Computed values

| compound | space group | case | theory | result | lab value |
|---|---|---|---|---|---|
| Ir3Co4Rh | P4mm | pressure: 3 GPa | r2SCAN | change in volume -1.087 % | - |
| SrAg2Al2 | P4/nmm | - | PET-MAD-S 1.6 (machine-learned potential) | elastic constant C44 31.24 GPa; Poisson's ratio (Hill average) 0.316; longitudinal speed of sound in a polycrystal 4.138 km/s; transverse speed of sound in a polycrystal 2.145 km/s; elastic Debye temperature 254.9 K | - |
| TaMoCo5Pt | P4/mmm | - | PBEsol | net magnetic moment 0.17 μB per atom | - |
| Ca5Ga4Pb | P4/mmm | - | r2SCAN+rVV10 | volume 25.0 Å³ per atom | - |
| BaCuGa2 | Cmcm | - | SOGGA | density of states within about 0.2 eV of the Fermi level 0.462 states/eV per atom | - |
| Sn2Sb2Te3S2 | Cm | - | PBEsol | volume 29.6 Å³ per atom | - |
| Cu2CdSnSe4 | Aem2 | - | r2SCAN | volume 24.8 Å³ per atom | Cu2CdSnSe4 (I-42m): volume 24.26 Å³/atom (diffraction) |
| Ge2Si3 | Imma | +2% biaxial strain in the (010) plane, other dimensions held | LAK | calculated smallest direct gap 0.964 eV | - |